At the GGA-PBE level, Mo2Hf2C3 (space group R3m) (+1% (11-20) biaxial strain) shows a cell volume per atom of 12.9 Å³/atom.
According to PET-OMAD-S (machine-learned potential), ordered Ta0.2Nb0.8C (space group P-6m2) has a compression modulus of 263 GPa.
According to GGA-PBE, Ni2Au (space group Immm) has a total magnetic moment per atom of 0.33 μ_B/atom.
At the r2SCAN meta-GGA level, SnMg2SiO6 (space group R3) (under uniaxial strain of +2.4% in the [0001] direction) shows a strain-induced change in total energy of 4.608 meV per atom and a tension-positive uniaxial stress of 6.084 GPa.
At the DFT-LDA level, B6N5P (space group R32) shows an electron effective mass of 0.68 m_e.
According to r2SCAN meta-GGA, Ti7C3N4 (space group I4mm) has a DOS within ~0.4 eV of EF of 0.311 states/eV per atom.
According to rigid-ion Morse (force field), SnGe2SiO8 (space group Imm2) has a cell volume per atom of 9.8 Å³/atom.
At the HSE06 hybrid DFT level, Ba2Ag2CS (space group P-6m2) shows a computed bandgap energy of 0.00 eV.
At the GFN1-xTB (tight binding) level, Ga3Al2PAs4 (space group R3m) (remark: without LO-TO splitting) shows a highest Γ-point phonon frequency of 355 cm-1.
According to GGA-PBE, NiPtRu2Ge4 (space group Pm) has a formation energy per atom of -0.34 eV per atom.
At the GGA-PBE level, Hg4SSeTe2 (space group R3m) (in the unit cell of Cd4SSeTe2) shows an average nearest-neighbor distance of 2.707 Å and a mean distance d_avg of the 4 nearest atoms from the Hg site of 2.754 Å.
At the HSE06@PBE level, cubic spinel germanium nitride shows a computed smallest direct gap of 3.392 eV.
According to GGA-PBEsol, HgPb2STe2 (space group P3m1) has a density ρ of 6.595 g/cm³, an average nearest-neighbor distance of 2.827 Å, a unit cell dimension a of 4.543 Å, a c-axis length of 12.71 Å and a mean distance d_avg of the 4 nearest atoms from the Pb site of 3.019 Å.
At the GGA-PBEsol level, TiWO4 (space group Cmmm) (pressurized to 4 GPa) shows a cell volume per atom of 10.6 Å³/atom.
According to AM05, CrZrN2 (space group P-6m2) has a cell volume per atom of 10.0 Å³/atom.
At the GGA-PBE level, MoW2S9 (space group Cmmm) shows a DOS within ~0.4 eV of EF of 0.580 states/eV per atom.
According to MACE-MPA-0 (machine-learned potential), B20 MnSi (space group P213) (+0.8% uniaxial strain along [111]) has a cell volume per atom of 11.8 Å³/atom. Experimentally, unstrained MnSi (P213) has a volume of 11.84 Å³/atom (diffraction).
At the DFT-LDA level, InAu2Zr2 (space group P4/mbm) (remark: doubtful: it includes the strain energy of another functional's geometry) shows a formation energy per atom of -0.59 eV per atom.
At the r2SCAN meta-GGA level, Ni2P (space group P-62m) shows a DOS within ~0.2 eV of EF of 0.559 states/eV per atom.
According to GGA-PBEsol, InCu2ScO4 (space group C2/m) (under uniaxial strain of +2% in the [001] direction) (remark: doubtful) has a static relative permittivity of 11.5.
At the rSCAN level, Cr2PAs (space group P-6m2) shows a computed bandgap energy of 0.00 eV.
At the GGA-PBE level, Sr2TiIrS6 (space group I4/m) shows a cell volume per atom of 20.9 Å³/atom.
According to GGA-PBE, ZnPbSeTe (space group R3m) (remark: doubtful: the cell is unstable against strain in DFT) has a C11 of -2.63 GPa, a C12 of 67.47 GPa, a C13 of 1.61 GPa, a C33 of 17.82 GPa and a C44 of -48.58 GPa.
At the GGA-PBE level, ordered Hf0.25Ti0.75O2 (space group Immm) (under uniaxial strain of +2% in the [010] direction) shows a unit cell dimension a of 6.645 Å, a b-axis lattice constant of 6.809 Å, a c-axis length of 12.08 Å, a density ρ of 5.468 g/cm³, an average nearest-neighbor distance of 1.969 Å and a minimum first-shell distance around Hf of 2.069 Å.